DFT results

We ran optB86b-vdW on YAG (Y3Al5O12) (Ia-3d) and found that its bulk modulus B$_{0}$ is 178 GPa. When it is measured, the bulk modulus is 185 GPa (single crystal, 295 K, from measured single-crystal elastic constants).